Computed values

When ilmenite-type MgSnO₃ (-1.5% (0001) biaxial strain) is calculated with GGA-PBEsol (remark: doubtful), the mh* (harmonic average over directions) is 1.727 m₀. We ran PET-OMAD-S (machine-learned potential) on wurtzite Si₀.₅Ge₀.₅ and found that its volume per atom is 21.2 Å³/atom. When α-Ta is calculated with GGA-PBEsol, the bulk modulus is 209 GPa. In the lab, it shows a bulk modulus of 200 GPa (bcc). We ran GGA-PBE on CrB₂ [P6/mmm, hexagonal] (in the unit cell of MoB₂) and found that its average DOS within approximately ±0.2 eV of the Fermi level is 0.687 states/eV per atom, its average electron speed at the Fermi level is 2.675 10⁵ m/s, its spin polarization near EF is 58.18 % and its largest on-site spin moment is 1.884 μ_B. Experimentally, unstrained CrB2 (hexagonal C32 (AlB2-type), P6/mmm) has an ordered moment of 0.5 μB (single crystal, for Cr, neutron scattering). We ran MACE-MPA-0 (machine-learned potential) on Sr3HfTi2O9 [Cmmm] (+1% biaxial strain in the (001) plane) and found that its volume per atom is 13.1 Å³/atom. When SrGaGeH [P3m1, trigonal] is calculated with PET-OMAD-S (machine-learned potential) (remark: without LO-TO splitting), the highest optical phonon frequency at Γ is 1117 cm-1. When Zr₃Te₂S [R32, rhombohedral] ((0001) biaxial strain, ε∥ = +1.6%, ε⊥ = 0) is calculated with PET-OMat-S (machine-learned potential), the lowest zone-center optical phonon frequency (negative if imaginary) is 103.4 cm-1. We ran GGA-PBE on rhombohedral Sb [R-3m] (at 4 GPa) (remark: doubtful) and found that its average DOS within approximately ±0.2 eV of the Fermi level is 0.113 states/eV per atom. We ran MACE-MPA-0 (machine-learned potential) on ordered HgS₀.₈Te₀.₂ [I4̄m2, tetragonal] (+1% (100) biaxial strain) and found that its E_strain is 1.339 meV atom⁻¹ and its average of the two in-plane principal stresses (tension taken as positive) is 0.738 GPa. We ran PET-OMAD-S (machine-learned potential) on ordered Zr₀.₄Ti₀.₆N [C2/m, monoclinic] (+1.5% (001) biaxial strain) and found that its volume per atom is 10.5 Å³/atom. When Na₂PtO₃ [Fddd, orthorhombic] is calculated with r²SCAN, the mh* (harmonic average over directions) is 1.931 m₀. We ran GGA-PBEsol on NiSi [Pmmn, orthorhombic] (+1.2% (100) biaxial strain) and found that its cell length a is 2.904 Å, its lattice parameter b is 3.296 Å, its lattice constant c is 4.739 Å, its crystal density is 6.353 g/cc, its average nearest-neighbor distance is 2.362 Å and its d_min(Si–first shell) is 2.362 Å. When NiSi (Pmmn) is measured, a = 3.021 Å (synchrotron powder XRD, on the paper's own axes). When unstrained NiSi (Pnma) is measured, the density is 5.92 g/cm³. When ordered W₀.₅Mo₀.₅S₂ [P6̄m2, hexagonal] (strained +5.4% in shear between [11̄00] and [0001]) is calculated with GFN1-xTB (tight binding) (remark: doubtful: it relaxed to a cell whose proportions differ from the given one's by over 8%), the me* is 0.85 m₀. We ran r2SCAN+rVV10 on Ga3V3P8 [P-6] and found that its average DOS within approximately ±0.4 eV of the Fermi level is 0.376 states/eV per atom. When ordered In₀.₈Al₀.₂Sb [R3m, rhombohedral] is calculated with PET-MAD-S 1.6 (machine-learned potential), the C44 is 19.97 GPa. When RuCoNiGe₆ [P3m1, trigonal] is calculated with SevenNet-0 (machine-learned potential), the volume per atom is 16.1 Å³/atom. We ran AM05 on CdAg [Pm3̄m, cubic] and found that its average DOS within approximately ±0.2 eV of the Fermi level is 0.249 states/eV per atom, its average electron speed at the Fermi level is 15.29 10⁵ m/s, its polarization-averaged intraband plasma energy is 9.256 eV and its (ρλ)_avg over directions is 8.948 10⁻¹⁶ Ω m². When Bi4Ti3O12 [C2/m] is calculated with GGA-PBEsol, the theoretical band-gap energy is 1.76 eV. Experiment gives Bi4Ti3O12 (phase not stated) a band gap of 3.1 eV. When Ga2PAs [Pmn21] (+2% biaxial strain in the (001) plane, other dimensions held) is calculated with GFN1-xTB (tight binding), the E_strain is 7.544 meV atom⁻¹ and the average of the two in-plane principal stresses (tension taken as positive) is 2.511 GPa. When Na2Mg2CTe [Pmm2] is calculated with PW91+SOC (remark: doubtful), the average DOS within approximately ±0.2 eV of the Fermi level is 0.050 states/eV per atom. We ran GGA-PBEsol on ordered Hf₀.₈Zr₀.₂N [R3̄m, rhombohedral] and found that its volume per atom is 11.4 Å³/atom. When Na₂AgNiF₆ [P2₁/c, monoclinic] is calculated with r²SCAN, the largest on-site spin moment is 1.730 μ_B. When In₂AlPAs₂ [I4̄m2, tetragonal] is calculated with PBE+D3(BJ), the formation energy is -0.25 eV atom⁻¹. When Pb₂ZrSnO₆ [P4/mmm, tetragonal] is calculated with WC, the theoretical band-gap energy is 2.03 eV. When CaTaO₃ [Pm3̄m, cubic] is calculated with GGA-PBE, the volume per atom is 13.0 Å³/atom. We ran r²SCAN on Ba3ScNiO6 [R-3c] and found that its net spin moment is 0.09 μ_B/atom. When ordered W₀.₂₅Mo₀.₇₅O₃ [Pm, monoclinic] (+2.4% strain applied along the [100] axis) is calculated with rev-vdW-DF2, the cell length a is 3.962 Å, the lattice parameter b is 3.708 Å, the lattice constant c is 14.01 Å, the crystal density is 5.356 g/cc, the average nearest-neighbor distance is 1.776 Å and the d_min(W–first shell) is 1.712 Å. When GeSSe [P3m1, trigonal] is calculated with r2SCAN+D3(BJ)-ATM (remark: doubtful), the mh* (harmonic average over directions) is 0.540 m₀. When a free-standing 2D crystal of Bi₂S₃ (biaxially strained in plane by +3.6%) is calculated with rSCAN, the E_strain is 20.70 meV atom⁻¹ and the mean in-plane stress (σxx + σyy)/2 (negative in compression) is 3.146 N/m. We ran GGA-PBE on cubic perovskite KNiF₃ (+3% (001) biaxial strain) and found that its volume per atom is 14.0 Å³/atom. When LiPt₂S₃ [R3̄m, rhombohedral] is calculated with GGA-PBEsol, the theoretical band-gap energy is 0.78 eV. When MnFeAs [P6̄2m, hexagonal] (-1% (0001) biaxial strain) is calculated with GGA-PBEsol, the volume per atom is 12.4 Å³/atom. When unstrained MnFeAs (P-62m) is measured, the volume is 13.38 Å³/atom (diffraction).